DFT results

## BaNa2Si2O6 (space group P21, No. 4)
Boltzmann equation in r2SCAN results
relative coherence contribution to the lattice thermal conductivity at 300 K (BTE, r2SCAN): 27.48 %
max/min LTC anisotropy at 300 K (DFT-r2SCAN + BTE): 2.30
lattice thermal conductivity along the least conductive direction at 300 K (r2SCAN): 0.94 W/m-K
mean fractional phonon linewidth at T = 300 K from r²SCAN Boltzmann transport calculations: 4.10 %
κl,avg (300 K, phonon BTE, r2SCAN): 1.47 W/m-K

## Ga4ZnAs4S (space group R3m, No. 160)
DFT-HSE06 results
calculated bandgap energy: 1.43 eV

## ZnCaSe2 (space group Pmn21, No. 31)
r2SCAN+rVV10 results
lattice thermal conductivity along the most conductive direction at 300 K (BTE, r2SCAN): 3.84 W/m-K

## Al2SrSe4 (space group Cccm, No. 66)
DFT-HSE06 results
calculated lowest direct bandgap: 4.15 eV

## CdAg2SiTe3Se (space group P1, No. 1)
r2SCAN+rVV10 results
E_form: -0.24 eV atom⁻¹

## PrRbO2 (space group R-3m, No. 166)
DFT-HSE06 results
remark: 4f levels left out
calculated bandgap energy: 4.79 eV

## SnAu2F8 (space group P-1, No. 2)
r2SCAN+rVV10 results
bulk modulus: 35 GPa

## TiGeO4 (space group Cmmm, No. 65), temperature: 300
DFT-PBEsol results
κL along the c axis at 300 K from the phonon BTE with PBEsol: 24.32 W/m-K

## SnTi2CaO6(001) surface (space group Pmn21, No. 31)
DFT-r2SCAN results
surface energy γ: 0.88 J m⁻²

## CuSn2Sb3 (space group R3m)
r2SCAN+rVV10 results
shear modulus: 16 GPa
elastic modulus: 44 GPa

## beta-barium dihydroxide
r2SCAN+rVV10 results
volume: 12.2 Å³ per atom
expt.: volume = 12.40 Å³/atom (150 K, diffraction)

## TaZrO4 (space group P21/c, No. 14)
DFT-HSE06 results
E_form: -3.05 eV atom⁻¹

## NaSrInWO6 (space group F-43m)
DFT-HSE06 results
E_form: -2.20 eV atom⁻¹

## Rb6MgCl8 (space group Fm-3m)
DFT-r2SCAN results
volume: 36.2 Å³ per atom

## Sc3InS6 (space group R3)
perturbation theory (r2SCAN) results
optical dielectric constant (AMSET input): 7.6

## G-phase Fe16Ta6Si7
DFT-r2SCAN results
bulk modulus: 193 GPa

## AlCd2AgSe4 (space group I-42m, No. 121)
an optimally tuned hybrid (PBE-based) results
tuned short-range Fock exchange fraction α: 35.2 %
mean-square spread of the Wannier orbital chosen for optimal tuning: 2.80 Å²

## hexagonal zinc metatitanate
BSE on r2SCAN results
O K-edge linear dichroism: 1.18 Mb
energy of the first O K-edge peak below the conduction band minimum (BSE): 1.5 eV

## Al2CTe (space group I-42d, No. 122)
Boltzmann equation in r2SCAN results
relative coherence contribution to the lattice thermal conductivity at 300 K (BTE, r2SCAN): 0.81 %
max/min LTC anisotropy at 300 K (DFT-r2SCAN + BTE): 1.16
lowest principal lattice thermal conductivity at 300 K from the phonon Boltzmann equation with r2SCAN force constants: 19.52 W/m-K
mean fractional phonon linewidth at T = 300 K from r²SCAN Boltzmann transport calculations: 0.49 %
κl,avg (300 K, phonon BTE, r2SCAN): 20.56 W/m-K
direction-averaged κL (r2SCAN, 300 K, 20 nm grains): 4.24 W/m-K

## NiPr2(201) surface (space group C2/m, No. 12), nonmagnetic calculation
DFT-r2SCAN results
surface energy γ: 0.86 J m⁻²

## V2TiO4 (space group Fd-3m, No. 227)
DFT-r2SCAN results
bulk modulus: 188 GPa

## Mo5B3 (space group I4/mcm), (213) surface
DFT-r2SCAN results
workfunction: 4.44 eV

## Ga4CdMgS8 (space group P-4, No. 81)
r2SCANh results
magnetic moment: 0.00 μB per atom

## HgAg2GeTe4 (space group I-4, No. 82)
r2SCAN+rVV10 results
lattice thermal conductivity along the most conductive direction at 300 K (BTE, r2SCAN): 0.45 W/m-K
ΔκL/κL from natural to isotopically pure composition (r2SCAN+vdW, 300 K): 0.9 %

## SrY2O4 (space group Pnma)
DFT-HSE06 results
ε_inf: 3.67
lowest Γ-point optical vibrational wavenumber: 68 cm-1
highest zone-centre phonon wavenumber with the longitudinal-optical (LO) correction: 635 cm-1

## GaInZnSe4(101) surface (space group I-4, No. 82)
DFT-r2SCAN results
remark: may be polar
surface energy γ: 0.46 J m⁻²

## Bi4ThY3 (space group Cmmm, No. 65)
DFT-r2SCAN results
volume: 32.2 Å³ per atom

## dimolybdenum trioxide (space group R-3c, No. 167), temperature: 300
Boltzmann equation in PET-MAD, on a structure that the potential relaxed and DFT didn't results
MLIP-BTE average phonon linewidth normalized by frequency at 300 K: 0.86 %
wave-like tunneling fraction of κL at 300 K from the Boltzmann transport equation with a machine learning potential: 1.17 %
relative contribution of four-phonon processes to the scattering of heat-carrying modes at 300 K, from the Boltzmann transport equation with a machine-learned potential: 3.0 %
phonon mean free path at which the normalized cumulative κL reaches 0.5 (BTE with an MLFF, T = 300 K): 60.7 nm

## Ga2Mg4Ca (space group P42/mnm, No. 136)
DFT-r2SCAN results
volume: 22.5 Å³ per atom

## Zr3InN2 (space group P63/mmc, No. 194)
anisotropic Eliashberg theory in PBEsol results
superconducting critical temperature Tc (anisotropic Migdal–Eliashberg): 7.2 K

## SrCa3Mg4Si8O24 (space group P2)
DFT-HSE06 results
calculated bandgap energy: 7.03 eV

## Ta4GaSi (space group P4/mcc), (211) surface
DFT-r2SCAN results
surface energy γ: 2.65 J m⁻²